Computed values

When B1 ScSb (001) (8.8 Å film) is calculated with RPBE, the work function φ is 4.0 eV.
When tantalum vanadium molybdenum oxide (TaV2MoO6) [R3] is calculated with GGA-PBEsol (remark: doubtful: the cell and its end members may not have kept one structure), the enthalpy of mixing ΔH_mix from the R3 end members V3MoO6 and Ta3MoO6 is -18.48 meV atom⁻¹.
We ran GGA-PBE on potassium zinc mercury antimonide (K3ZnHg2Sb3) [R32] and found that its calculated band gap is 0.0 eV.
When a thin (0001)-oriented layer of strontium cadmium phosphide (SrCd2P2) (about 15 Å thick (on the ordered crystal's own axes), with Mg for the outermost Cd) is calculated with HSE06@PBE, the calculated band gap is 1.8 eV.
We ran DFT-LDA on Bi_Mo (next to 6 Se) in Mo2SSe3 [P3m1] (1 in 8) and found that its calculated E_LUMO − E_HOMO is 0.000 eV.
We ran PBE+D3 on Bi substituting for Se in In2SeS [P-6m2] (1 in 8) (remark: doubtful: the moment doesn't fit the electron count, so bands are partly filled on this k-mesh) and found that its total spin magnetic moment of the cell is 0.556 μ_B and its maximum site-projected spin moment is 0.230 μ_B.
We ran PBE0@PBE on the (11-20) surface of MgZnO2 [R-3m] (4.6 Å film) and found that its calculated direct gap Eg,dir is 2.639 eV. When MgZnO2 (alloy, P63mc) is measured, the band gap is 4.5 eV (film).
We ran GGA-PBE on intermetallic Ni2In3 (0001) [P-3m1] (16.1 Å film) and found that its work function φ is 4.2 eV.
We ran WC on alpha-quartz GeO2 (10-11) [P3_221] (10.5 Å film) and found that its ionization potential (IP) is 7.4 eV.
We ran WC on a (010)-oriented surface of thenardite (Na2SO4) (7.1 Å film) (remark: doubtful: it includes the strain energy of another functional's geometry) and found that its γ_surf is 0.6 J/m^2.
When a (10-10)-oriented surface of copper selenide (CuSe) [P6_3/mmc] (6.7 Å film) is calculated with GGA-PBE, the calculated band gap is 0.0 eV.
We ran r²SCAN on a neutral Y vacancy in YAgMg [P31m] (27-atom cell) and found that its mean outward NN displacement Δr around the defect is -0.095 Å and its maximum change in position of a host atom is 1.194 Å.
We ran GGA-PBEsol on β′-MoO3 [P2_1/c] and found that its formation energy per atom is -2.0 eV atom⁻¹. Experimentally, MoO3 (Pnma) has a formation enthalpy of -181.5 kcal/mol.
When Al_Si in SnGe3Si2N8 [Imm2] (1 in 4) is calculated with GGA-PBEsol, the unit-cell parameter a is 5.827 Å, the cell length b is 5.842 Å, the unit-cell parameter c is 8.254 Å, the average distance from the dopant site to its 6 nearest neighbors is 2.003 Å and the volume change per atom is 1.142 %.
We ran GGA-PBE on a thin (110)-oriented layer of tantalum carbide (TaC) (about 8 Å thick) and found that its near-Fermi-level density of states (DOS, window half-width ≈ 0.2 eV) is 0.335 states/eV per atom.
When C substituting for N (site 4 of 4) in Ge3Si3N8 [Imm2] (1 in 16) is calculated with r²SCAN, the unit-cell parameter a is 5.662 Å, the cell length b is 5.645 Å, the unit-cell parameter c is 8.036 Å, the average distance from the dopant site to its 4 nearest neighbors is 1.940 Å and the volume change per atom is 1.090 %.
When a neutral Sr vacancy in fluorite-type SrCl2 [Fm-3m] (24-atom cell) is calculated with r²SCAN, the total spin magnetic moment of the cell is 1.986 μ_B and the maximum site-projected spin moment is 0.176 μ_B.
When the (110) surface of β-brass (CuZn) [Pm-3m] (8.2 Å film) is calculated with PBE+D3(BJ), the work function φ is 4.6 eV.
When Pb_In in indium gallium telluride (InGaTe2) [R-3m] (1 in 7) is calculated with r²SCAN, the near-Fermi-level density of states (DOS, window half-width ≈ 0.4 eV) is 0.369 states/eV per atom.
We ran PBE+D3(BJ) on a two-dimensional (2D) nanosheet of chromium molybdenum sulfide (Cr2MoS6) [C2/m] (1 layer) and found that its formation energy per atom is -0.6 eV atom⁻¹.
When neutral As_Bi in Ga2AsBi [P-4m2] (32-atom cell) is calculated with GGA-PBE, the mean outward NN displacement Δr around the defect is -0.185 Å and the maximum change in position of a host atom is 0.186 Å.
When Te_Cl in Pt2NCl [P-4m2] (1 in 8) is calculated with GGA-PBEsol, the unit-cell parameter a is 3.053 Å, the unit-cell parameter c is 6.562 Å and the volume change per atom is 1.915 %.
We ran DFT-LDA on Pb3ZrTiSnO9 [Pm] (remark: doubtful) and found that its me* is 3.05 m_0.
When the (110) surface of LiMgAs [F-43m] (11.0 Å film) is calculated with r²SCAN, the calculated band gap is 1.9 eV.